Formula, Space group, Case, Functional, Remark, Result, experiment
Cl3Hf, "P6_3/mcm, no. 193", -, PBE+D3(BJ), -, V/N 25.4 Å3/atom, -
ZrRuC, P-62m, +1.2% biaxial strain in the (11-20) plane, PBE, -, calculated Eg 0.00 eV, -
WS3, P4/nmm, -, PET-MAD-S 1.6 (machine-learned potential), without LO-TO splitting, ω_max(Γ) 539 cm^-1, -
ordered NbAs0.25P0.75, "C2, no. 5", "+2% biaxial strain in the (010) plane, other dimensions held", PBEsol, -, E_strained − E_unstrained 18.20 meV atom⁻¹; average in-plane stress (tensile positive) 9.074 GPa, -
Ni3Pd, "Cmmm, no. 65", -, PW91, -, total magnetic moment per atom 0.59 Bohr magnetons per atom, "Ni0.75Pd0.25 (alloy, Fm-3m): saturation moment per atom 0.59 μB"
Pb3ZrTi2O9, Pmm2, +1% biaxial strain in the (100) plane, r2SCAN, -, E_strained − E_unstrained 1.183 meV atom⁻¹; average in-plane stress (tensile positive) 1.640 GPa, -
Co3Mn, "P4/mmm, no. 123", +2% biaxial strain in the (001) plane, r2SCAN+rVV10, -, total magnetic moment per atom 2.25 Bohr magnetons per atom, "unstrained Co0.75Mn0.25 (alloy, Fm-3m): saturation moment per atom 0.5 μB (magnetisation)"
Te2Zr, -, two-dimensional crystal, MS2, -, work function Φ 5.01 eV, -
MgZn6O7, C2/m, "+2.4% uniaxial strain along [010], other dimensions held", PBEsol, doubtful, hole effective mass (harmonic mean over directions) 1.039 m0, -
B2 AlCo, -, -, PBE, -, V/N 11.6 Å3/atom, -
CN2Nb2Ta, "Cm, no. 8", -, SevenNet-l3i5 (machine-learned potential), -, heat of formation -0.78 eV atom⁻¹, -
KNbH3, Pm-3m, -2% biaxial strain in the (111) plane, PBEsol, -, E_strained − E_unstrained 5.220 meV atom⁻¹; average in-plane stress (tensile positive) -3.060 GPa, -
C3Si2, "I-4m2, no. 119", -, PBEsol, -, calculated Eg 1.00 eV, -
GaB5N6, P-62m, -, GFN1-xTB (tight binding), doubtful: it relaxed to a cell whose proportions differ from the given one's by over 8%, hole effective mass (harmonic mean over directions) 1.263 m0, -
MgCd2ZnTe4, Cm, -, TPSS, -, calculated Eg 1.31 eV, -
high tridymite (O2Si), -, -, AM05, -, V/N 17.2 Å3/atom, volume 15.23 Å³/atom (diffraction)
Fe2Ni5Pt, "Pmmm, no. 47", -, SevenNet-0 (machine-learned potential), without LO-TO splitting, ω_max(Γ) 249 cm^-1, -
Cu3FeSi4, "R3, no. 146", at 5 GPa, PBE, -, density of states within about 0.2 eV of the Fermi energy 0.422 states/eV per atom, -
ordered Sc0.5In0.5N, "P4/nmm, no. 129", -, PET-OMAD-S (machine-learned potential), -, stiffness matrix element C44 120.0 GPa; νH 0.245; vL (polycrystal) 7.122 km/s; aggregate shear-wave velocity VS 4.138 km/s; Debye characteristic temperature from elastic data 599.3 K, -
CuNi, "P-6m2, no. 187", -, PBEsol, -, heat of formation 0.03 eV atom⁻¹, -
Si6Ta2V, "C222, no. 21", -, PBE, -, density of states within about 0.2 eV of the Fermi energy 0.416 states/eV per atom, -
GeSSe, -, "two-dimensional crystal, +4% biaxial strain in its plane", LAK, doubtful, CBM depth below vacuum 6.06 eV, -
HfO8Ti2Zr, "Imm2, no. 44", -0.8% biaxial strain in the (001) plane, MACE-MPA-0 (machine-learned potential), -, E_strained − E_unstrained 1.509 meV atom⁻¹; average in-plane stress (tensile positive) -2.592 GPa, -
Cr3Ir, Pm-3n, -, PBEsol, doubtful, density of states within about 0.2 eV of the Fermi energy 1.523 states/eV per atom, -